At the DFT (PBE) level, cubic SrRuO3 in Pm-3m (at 5 GPa) shows a unit-cell parameter a of 3.925 angstrom, a crystal density of 6.499 g/cm^3, a ⟨d$_{NN}$⟩ of 2.125 angstrom, a shortest Sr–X distance (X in the first shell) of 2.775 angstrom, a first-shell Sr bond distance (max.) of 2.775 angstrom and a relative volume change of -2.839 %. Experiment gives SrRuO3 (orthorhombic, Pnma) at ambient pressure a density of 6.484 g/cm³.
According to DFT (PBEsol), Ge$_7$Si$_5$ in Cm, no. 8 (biaxial ε$_∥$ = -3.6%, (001) plane) (remark: doubtful) has a strain energy E$_s$ of 30.62 meV per atom.
According to PET-OMat-S (machine-learned potential), LiZrNbAg in Pmm2, no. 25 (+2% biaxial strain in (100), no Poisson relaxation) has a strain energy E$_s$ of 8.008 meV per atom and a mean biaxial stress (tension positive) of 3.323 GPa.
According to GFN1-xTB (tight binding), Ge$_3$Si$_7$ in Cm, no. 8 (biaxial ε$_∥$ = +2%, (100) plane) (remark: doubtful: the gap is so narrow that the bands may be inverted) has an average electron effective mass of 0.33 mₑ.
At the GFN1-xTB (tight binding) level, Ga$_2$PAs in P3m1, no. 156 shows a frequency of the lowest Γ-point optical mode (negative values denote imaginary frequencies) of 59.23 cm^-1.
At the DFT (PBE) level, RuIr$_2$Co in C2/m, no. 12 (biaxial ε$_∥$ = +0.8%, (001) plane) shows a near-Fermi-level density of states (DOS, window half-width ≈ 0.2 eV) of 1.167 states/eV per atom, a Fermi-surface average of v$_F$ of 4.130 10⁵ m/s, an electron spin polarization in an energy window around E$_F$ of -10.65 %, a largest on-site spin moment of 1.316 μ_B, a strain energy E$_s$ of 3.049 meV per atom and a mean biaxial stress (tension positive) of 4.524 GPa.
According to DFT (PBEsol), aluminum sulfide in Cc, no. 9 (biaxial ε$_∥$ = -1.5%, (001) plane) has a cell volume per atom of 20.7 Å3/atom.
According to r2SCAN meta-GGA, Pb$_2$TiSnO$_6$ in Pmm2, no. 25 has a calculated minimum vertical band gap of 2.803 eV.
At the DFT (PBEsol) level, Ba$_2$BiNbO$_6$ in P4/mmm, no. 123 shows a cell volume per atom of 15.6 Å3/atom.
According to DFT-LDA, ScInN$_2$ in R$\bar{3}$m, no. 166 has a calculated bandgap energy of 1.80 eV.
At the PBE+D3(BJ) level, gallium telluride in R3m, no. 160 (same cell size and shape as GaSe) (remark: without LO-TO splitting) shows a maximum zone-center phonon frequency (no LO-TO splitting) of 323 cm^-1. Experimentally, unstrained GaTe (monoclinic layered, C2/m) has a highest zone-centre phonon of 280 cm⁻¹ (300 K, Raman spectroscopy).
According to DFT (PBE), Pb2SSeTe2 in C2/m (on the lattice of Sn2SSeTe2) has a near-Fermi-level density of states (DOS, window half-width ≈ 0.4 eV) of 0.662 states/eV per atom.
At the r2SCAN meta-GGA level, AlNO$_4$ in P3$_1$21, no. 152 (+1.5% shear, axes [0001] and [1$\bar{1}$00]) shows a strain energy E$_s$ of 0.345 meV per atom and a shear stress component of 0.727 GPa.
At the DFT (PBE) level, Hf3ZrO8 in Pmm2 (+2.4% biaxial strain in the (100) plane, other dimensions held) shows a strain energy E$_s$ of 12.90 meV per atom and a mean biaxial stress (tension positive) of 7.433 GPa.
At the GW (G0W0@PBE) level, GeSiO4 in Cmmm shows a calculated minimum vertical band gap of 5.544 eV.
At the r²SCAN+rVV10 level, SnGe$_7$O$_8$ in Cm, no. 8 shows a harmonic average of the effective mass of holes over crystal directions of 0.475 mₑ.
According to DFT (PBE), Ga$_5$YN$_6$ in P3m1, no. 156 has a frequency of the lowest Γ-point optical mode (negative values denote imaginary frequencies) of 33.18 cm^-1, a one-third of the trace of the high-frequency dielectric tensor of 6.598 and a mean long-wavelength refractive index of 2.569.
According to MACE-MPA-0 (machine-learned potential), CrVO$_3$ in R$\bar{3}$, no. 148 (remark: without LO-TO splitting) has a maximum zone-center phonon frequency (no LO-TO splitting) of 639 cm^-1.
At the DFT (PBEsol) level, Ti$_2$RuFeO$_6$ in R3, no. 146 (uniaxially strained by -1.5% along [11$\bar{2}$0]) shows a cell volume per atom of 9.5 Å3/atom.
According to DFT (PBEsol), NbGa2 in P6/mmm has a cell volume per atom of 15.7 Å3/atom.
According to DFT-LDA, Ti4GeSi3 in R3 has a formation energy of -0.57 eV/atom.
At the DFT (PBE) level, CoPd$_3$GeSi$_3$ in Pm, no. 6 (pressure: 4 GPa) shows a unit-cell parameter a of 5.578 angstrom, a unit cell dimension b of 3.343 angstrom, a lattice constant c of 6.105 angstrom, a crystal density of 7.805 g/cm^3, a ⟨d$_{NN}$⟩ of 2.387 angstrom and a shortest Co–X distance (X in the first shell) of 2.305 angstrom.
According to DFT (PBE), Ca$_2$ZrSnO$_6$ in P4/mmm, no. 123 (pressure: 7.5 GPa) has a unit-cell parameter a of 4.043 angstrom, a lattice constant c of 8.024 angstrom, a crystal density of 4.888 g/cm^3, a ⟨d$_{NN}$⟩ of 2.170 angstrom, a shortest Sn–X distance (X in the first shell) of 1.983 angstrom and a first-shell Sn bond distance (max.) of 2.021 angstrom.
At the DFT (PBE) level, manganese selenide in P6$_3$/mmc, no. 194 (+3.6% biaxial strain in (11$\bar{2}$0), no Poisson relaxation) (remark: not the ground state) shows a near-Fermi-level density of states (DOS, window half-width ≈ 0.2 eV) of 0.607 states/eV per atom, a Fermi-surface average of v$_F$ of 4.138 10⁵ m/s, an electron spin polarization in an energy window around E$_F$ of 9.65 % and a largest on-site spin moment of 3.883 μ_B.
At the mBJ level, SrAl$_2$HfO$_6$ in I$\bar{4}$2m, no. 121 (same cell size and shape as BaAl$_2$HfO$_6$) shows a harmonic average of the effective mass of holes over crystal directions of 1.245 mₑ.
At the r2SCAN meta-GGA level, LaNi$_2$Sn$_2$ in I4/mmm, no. 139 shows a near-Fermi-level density of states (DOS, window half-width ≈ 0.2 eV) of 0.759 states/eV per atom.
According to vdW-DF-cx, In$_3$Al$_2$As$_3$Sb$_2$ in R3m, no. 160 has a calculated bandgap energy of 0.00 eV.
According to PET-OMAD-S (machine-learned potential), InGa$_4$AlN$_6$ in P3m1, no. 156 has a cell volume per atom of 11.9 Å3/atom.
According to WC, cubic lanthanum cobaltite in Pm$\bar{3}$m, no. 221 (pressure: 2.5 GPa) has a near-Fermi-level density of states (DOS, window half-width ≈ 0.2 eV) of 0.835 states/eV per atom and an electron spin polarization in an energy window around E$_F$ of -80.01 %.
According to DFT (PBE), HgZnGaSb$_2$ in P2/m, no. 10 has a formation energy of 0.14 eV/atom.
According to DFT (PBEsol), TaSbO$_5$ in Pm, no. 6 (biaxial ε$_∥$ = -4.5%, (001) plane) (remark: doubtful; without LO-TO splitting) has a maximum zone-center phonon frequency (no LO-TO splitting) of 959 cm^-1.
At the r2SCAN meta-GGA level, calcite-type iron borate in R$\bar{3}$c, no. 167 (AFM, alternating (0001) planes) shows a largest on-site spin moment of 4.109 μ_B and a relative energy vs. the run started from ferromagnetic order of -169.6 meV per Fe atom. As measured, FeBO3 (R-3c) has an ordered moment of 4.7 μB (for Fe, 77 K).